{"formula": "Pd2MnGa", "sg": "Fm-3m", "case": "P = 5 GPa", "xc": "DFT-PBEsol", "D(E) averaged from about 0.2 eV below to about 0.2 eV above EF [states/eV per atom]": 0.475, "mean magnitude of the group velocity on the Fermi surface [10⁵ m/s]": 6.490, "spin polarization P close to the Fermi level [%]": -20.64, "maximum atom-resolved spin moment [Bohr magnetons]": 3.696}
{"formula": "Hf4ZrCo5", "sg": "P4/mmm", "xc": "PET-OMat-S (machine-learned potential)", "bulk modulus B0 [GPa]": 139}
{"formula": "Pt2Pd3Ni3", "sg": "Pmmm", "xc": "DFT-PBEsol", "lowest zone-center optical phonon frequency (negative if imaginary) [1/cm]": 90.11}
{"formula": "TaCo", "sg": "Pm-3m", "xc": "DFT-HSE06", "remark": "not the ground state", "V/N [Å³/atom]": 14.7}
{"formula": "C36H32O4", "sg": "P-1", "case": "P = 2 GPa", "xc": "PBEsol0", "calculated direct gap Eg,dir [eV]": 4.845}
{"formula": "LiAuH2S2", "sg": "Pm", "case": "P = 9 GPa", "xc": "DFT-PBEsol", "electron effective mass m* [m0]": 0.39}
{"formula": "V4AuAlGe2", "sg": "P-6m2", "xc": "AM05", "remark": "doubtful: it includes the strain energy of another functional's geometry", "formation energy per atom [eV atom⁻¹]": -0.01}
{"formula": "Li2CdSiS2Te2", "sg": "C2", "xc": "WC", "formation energy per atom [eV atom⁻¹]": -0.73}
{"formula": "MnGe", "sg": "Pm-3m", "xc": "DFT-r2SCAN", "volumetric mass density [g/cc]": 6.512, "mean nearest-neighbour (NN) spacing [angstrom]": 2.764, "a-axis lattice constant [angstrom]": 3.192, "average distance from the Ge site to its 8 nearest neighbors [angstrom]": 2.764}
{"formula": "KH2I", "sg": "P21/m", "xc": "rev-vdW-DF2", "remark": "doubtful", "c-axis length [angstrom]": 10.28, "β (conventional cell) [deg]": 96.00, "average distance from the K site to its 2 nearest neighbors [angstrom]": 2.966}
{"formula": "Ca3Sn2O7", "sg": "I4/mmm", "xc": "DFT-PBEsol", "formation energy per atom [eV atom⁻¹]": -2.32}
{"formula": "TaNbC2", "sg": "P-6m2", "case": "at 10 GPa", "xc": "MS0", "D(E) averaged from about 0.2 eV below to about 0.2 eV above EF [states/eV per atom]": 0.367, "mean magnitude of the group velocity on the Fermi surface [10⁵ m/s]": 4.731}
{"formula": "B2 CoGa", "sg": "Pm-3m", "case": "+2.4% uniaxial strain along [001]", "observed": "unstrained CoGa (Pm-3m): volume = 11.92 Å³/atom (diffraction)", "xc": "BLYP", "V/N [Å³/atom]": 12.5}
{"formula": "CaPdBN", "sg": "P4/nmm", "xc": "DFT-r2SCAN", "formation energy per atom [eV atom⁻¹]": -1.06}
{"formula": "Sn2Si4C3Ge3", "sg": "Pmm2", "case": "(010) plane strained biaxially by +1%", "xc": "DFT-r2SCAN", "E(ε) − E(0) [meV atom⁻¹]": 2.198, "average in-plane normal stress (+ tensile, − compressive) [GPa]": 2.133}
{"formula": "Ti2Mo2Ru", "sg": "I4/mmm", "case": "under uniaxial strain of -1.2% in the [100] direction", "xc": "DFT-r2SCAN", "D(E) averaged from about 0.2 eV below to about 0.2 eV above EF [states/eV per atom]": 0.475, "E(ε) − E(0) [meV atom⁻¹]": 2.935, "uniaxial stress σ (positive in tension) [GPa]": -4.626}